Computed values

Task: estimate the PBE+U result for ferberite (FeWO4).
Answer: formation energy from the elements -2.04 eV per atom
In experiments on it, the formation enthalpy is -1184.5 kJ/mol (ferberite, 298.15 K).

Q: What does DFT-PBEsol give for Ba1 Na1 O9 P3 in P2_12_12_1?
A: The calculated smallest direct gap is 5.49 eV.

Q: What does DFT-PBE give for Cu3 K3 S7 Th2 in Cmcm?
A: The calculated E_gap is 1.41 eV.
Measurements on it find an optical gap of 2.49 eV (at an unstated temperature, by optical spectroscopy).

Task: estimate the PET-OMat (a learned potential that was trained on PBE), at its own relaxed structure and not DFT's result for MnP-type PtGe in Pnma.
Answer: average volume per atom 16.8 Å³ per atom
In experiments on it, the volume is 16.14 Å³/atom (diffraction).

Task: estimate the DFT (r2SCAN) result for Cs2 Cu1 Nb1 Se4 in Fddd.
Answer: cell parameter a 5.801 Å, b-axis lattice constant 14.768 Å and lattice parameter c 25.819 Å
Experiment gives it a = 5.804, b = 14.486, c = 25.418 Å (293 K, diffraction, on the paper's own axes).

Task: estimate the r²SCAN+rVV10 result for hexagonal close-packed Mg (remark: without LO-TO splitting).
Answer: highest optical phonon frequency at Γ 266 cm^-1
Experiment gives Mg (P63/mmc) a highest zone-centre phonon of 241 cm⁻¹ (hcp, 290 K, Γ3+ mode, from force-constant fit to measured phonon data).

Task: estimate the DFT-PBE result for Tl in P63/mmc.
Answer: cell parameter a 3.587 Å and lattice parameter c 5.633 Å
In experiments on it, a = 3.457, c = 5.525 Å (hcp, 291 K, 99.995% pure).

Task: estimate the r²SCANh result for β-CdTeO3 in Pnma.
Answer: average volume per atom 15.0 Å³ per atom
Measurements on CdTeO3 (Pnma) find a volume of 14.95 Å³/atom (293 K, diffraction).

Q: What does DFT-PBE give for Ag1 Te2 Tl1 in I-4m2?
A: The cell parameter a is 3.570 Å and the lattice parameter c is 18.983 Å.
Measurements on it find a = 3.92, c = 15.22 Å (298 K).

Task: estimate the RPBE result for monticellite (CaMgSiO4).
Answer: B_0 90 GPa
Measurements on CaMgSiO4 (Pnma) find a bulk modulus of 113 GPa (olivine, single crystal, 300 K, isothermal, K' fixed at 4, natural sample with minor Fe, high-pressure X-ray diffraction).

Q: What does vdW-DF2 give for cubanite (CuFe2S3)?
A: The B_0 is 55 GPa.
As measured, CuFe2S3 (Pnma) has a bulk modulus of 55.3 GPa (cubanite, single crystal, isothermal, pressure derivative assumed 4, static compression).

Task: estimate the DFT (r2SCAN) result for olivine-type BeAl2O4.
Answer: formation energy from the elements -3.22 eV per atom
Experimentally, it has a formation enthalpy of -2301.2 kJ/mol (orthorhombic, 298 K).

Task: estimate the DFT-PBEsol result for Fe3Si in Fm-3m.
Answer: isotropic modulus of rigidity 111 GPa, isotropic modulus of elasticity E 286 GPa, Poisson coefficient ν in the isotropic approximation 0.282, second-order elastic constant C11 303 GPa, second-order elastic constant C12 176 GPa and second-order elastic constant C13 176 GPa
In the lab, it shows a shear modulus of 88 GPa (experimental value quoted from Rausch and Kayser), a Young's modulus of 228 GPa (experimental value quoted from Rausch and Kayser), a C11 of 232 GPa (single crystal, 293 K, ultrasonic) and a C12 of 156 GPa (single crystal, 293 K, ultrasonic).

Task: estimate the r²SCAN0 result for rutile GeO2 in P42/mnm.
Answer: formation energy from the elements -1.86 eV per atom
When it is measured, the formation enthalpy is -580 kJ/mol (tetragonal, 298 K).

Task: estimate the r²SCAN+D4 result for rocksalt FeO.
Answer: average volume per atom 9.9 Å³ per atom
Experimentally, it has a volume of 10.12 Å³/atom (298 K, diffraction).

Task: estimate the r²SCANh result for AlB2-type TiB2 in P6/mmm.
Answer: second-order elastic constant C33 480 GPa, second-order elastic constant C44 274 GPa and second-order elastic constant C66 312 GPa
Experimentally, TiB2 (P6/mmm) has a C33 of 458.1 GPa (single crystal, 300 K), a C44 of 262.6 GPa (single crystal, 300 K) and a C66 of 302.7 GPa (resonant ultrasound spectroscopy).

Q: What does DFT (r2SCAN) give for Te1 Zn1 in F-43m?
A: The highest zone-centre mode frequency (LO/TO splitting included) is 203 cm^-1 and the long-wavelength LO phonon frequency ω_LO is 203 cm^-1.
Experimentally, it has a zone-centre LO phonon of 206 cm⁻¹ (ZnS structure, infrared reflectivity oscillator fit).

Q: What does optB86b-vdW give for Cu2 S4 Sn1 Tl2 in Ibam?
A: The cell parameter a is 5.292 Å, the b-axis lattice constant is 11.382 Å and the lattice parameter c is 13.501 Å.
Measurements on it find a = 5.379, b = 11.268, c = 13.413 Å (175 K, diffraction, on the paper's own axes).

Q: What does B3LYP give for Ni3 O8 V2 in Cmce?
A: The calculated E_gap is 4.06 eV.
When it is measured, the band gap is 2.35 eV (Kagome staircase, commensurate antiferromagnetic state, single crystal, 1.6 K, optical absorption).

Q: What does DFT-PBEsol give for α-CoI2?
A: The average volume per atom is 26.2 Å³ per atom.

Task: estimate the r²SCAN+D3 result for SmCrO3 in Pnma.
Answer: average volume per atom 11.2 Å³ per atom
Experimentally, SmCrO3 (Pm-3m) has a volume of 11.50 Å³/atom (diffraction).

Q: What does hybrid DFT (HSE06) give for zinc-blende GaSb in F-43m?
A: The B_0 is 53 GPa.
When it is measured, the bulk modulus is 56 GPa (zincblende).

Q: What does optB86b-vdW give for AgPd(IO3)3 in P-1?
A: The formation energy from the elements is -0.38 eV per atom.

Task: estimate the DFT-PBE result for Ce1 Pt1 in Cmcm.
Answer: magnetization M 0.29 μB/atom

Task: estimate the an optimally tuned hybrid result for Ba3Tb2P4S16 in Pbcn (on the r2SCAN structure) (remark: 4f levels left out).
Answer: calculated smallest direct gap 4.24 eV

Task: estimate the DFT-PBE result for zincblende AlP in F-43m.
Answer: electronic dielectric constant 8.12
In experiments on it, the electronic permittivity is 7.5 (zinc-blende).

Task: estimate the DFT (LDA) result for L12 FeNi3 in Pm-3m.
Answer: B_0 251 GPa

Task: estimate the r²SCANh result for O7 V4 in P-1.
Answer: Debye characteristic temperature 699 K
Experiment gives it a Debye temperature of 729 K.

Task: estimate the HSE06+D3 result for In3 Yb1 in Pm-3m.
Answer: Debye characteristic temperature 238 K

Task: estimate the rev-vdW-DF2 result for D03 Mn3Si (remark: in its own antiferromagnetic order).
Answer: magnetization M 0.00 μB/atom

Q: What does DFT (LDA) give for D8m Cr5Si3?
A: The magnetization M is 0.00 μB/atom.

Q: What does r²SCANh give for Tl2BiP2S7 in C2/c (on the r2SCAN+rVV10 structure)?
A: The calculated E_gap is 2.84 eV.